According to revTPSS, CdTaI₄ (C2/m) (remark: doubtful: it includes the strain energy of another functional's geometry) has a formation energy of -0.30 eV/atom. According to OFR2, YFeSi (Pnma) has a density of states within about 0.4 eV of the Fermi level of 1.050 states/eV per atom. According to DFT (PBEsol), Y₄SeTe₂ (R-3m) has an elastic constant C33 of 103.7 GPa, an elastic constant C44 of 43.66 GPa, a Poisson's ratio (Hill average) of 0.287, a longitudinal speed of sound in a polycrystal of 4.210 km/s, a transverse speed of sound in a polycrystal of 2.301 km/s and an elastic Debye temperature of 252.3 K. According to PET-OMat-S (machine-learned potential), Pd₄Pt₂Cu₂Mn (Imm2) has a formation energy of -0.18 eV/atom. According to DFT-LDA, PbB₂SnO₆ (R-3) (remark: doubtful: it includes the strain energy of another functional's geometry) has a formation energy of -2.26 eV/atom. At the AM05 level, Pb₂HfBaO₆ (F-43m) shows a volume of 14.8 Å³/atom. At the HSE06 hybrid DFT level, Mn₆Te₅S (R3) shows a calculated smallest direct gap of 1.676 eV and a largest spin moment on one atom of 4.544 μB. According to r2SCAN meta-GGA, AlInCr2O8 (P-3m1) (on the lattice of ScInCr2O8) has an elastic constant C33 of 17.42 GPa, an elastic constant C44 of 9.17 GPa and a Poisson's ratio (Hill average) of 0.197. At the SevenNet-l3i5 (machine-learned potential) level, FeMnYGe₂ (I-4m2) (under biaxial strain of -0.75% in the (001) plane) shows a volume of 16.5 Å³/atom. According to r2SCAN meta-GGA, KFr₃Br₄ (Cmmm) (uniaxial strain ∥ [010]: +1.5%) (remark: doubtful) has a hole mass (harmonic mean over directions) of 1.428 m_e. As measured, unstrained Fe3Ga (Fm-3m) has an ordered moment of 2.5 μB (for Fe). According to AM05, D019 Fe3Ga (P63/mmc) (+1.5% biaxial strain in the (0001) plane) has a density of states within about 0.2 eV of the Fermi level of 0.606 states/eV per atom, a spin polarisation near the Fermi level of -23.75 % and a largest spin moment on one atom of 2.220 μB. At the DFT (PBEsol) level, NiCoP (P4/nmm) (under biaxial strain of -1.5% in the (100) plane) shows a volume of 10.4 Å³/atom. At the DFT-LDA level, CuPt₂ (Fd-3m) shows a density of states within about 0.2 eV of the Fermi level of 0.430 states/eV per atom. According to r2SCAN meta-GGA, PtTi₂SiGe (Pmc2₁) has a lattice constant a of 3.828 Å, a lattice constant b of 6.309 Å, a lattice constant c of 6.297 Å, a density of 8.550 g/cm³ and a mean distance to the nearest neighbour of 2.471 Å. According to HSE06 hybrid DFT, Li₂Ge₂S₃ (C2/m) has a calculated smallest direct gap of 1.803 eV and a median energy of the optical transitions of 4.503 eV. At the DFT (PBEsol) level, AuAgLa₂O₄ (P-1) (uniaxial strain ∥ [010]: -1%) shows a volume of 17.7 Å³/atom. At the MS1 level, NiRh₄Zr₃ (P4/mmm) (remark: doubtful: it includes the strain energy of another functional's geometry) shows a formation energy of -0.63 eV/atom. At the DFT (PBEsol) level, Al₆In₂Sb₅As₃ (P3m1) (under biaxial strain of -1% in the (0001) plane) shows an energy relative to the unstrained cell of 2.122 meV/atom and a mean in-plane stress, positive in tension of -1.211 GPa. At the rVV10 level, C₈Br₈O₂Te₂ (P-1) shows a bulk modulus of 15 GPa. According to DFT-LDA, PdNiCo₁₀Mn₈ (I4/mmm) has a calculated band gap of 0.00 eV. At the r2SCAN meta-GGA level, CdHgZn3Se5 (Imm2) (+3% biaxial strain in the (001) plane) shows a hole mass (harmonic mean over directions) of 0.229 m_e, an energy relative to the unstrained cell of 7.812 meV/atom and a mean in-plane stress, positive in tension of 1.666 GPa. According to DFT (PBEsol), WMnB (P4/mbm) (in the MoWB lattice) has an elastic constant C13 of 60.87 GPa, an elastic constant C33 of 249.2 GPa, an elastic constant C44 of 106.8 GPa, a largest spin moment on one atom of 1.624 μB, a Poisson's ratio (Hill average) of 0.197 and a longitudinal speed of sound in a polycrystal of 4.971 km/s. At the RS-DDH level, SnZrMg₂O₆ (R3) shows a calculated smallest direct gap of 6.519 eV. According to DFT-LDA, C₄H₈Cl₂N₈Zn (P2₁/c) has a calculated band gap of 4.42 eV.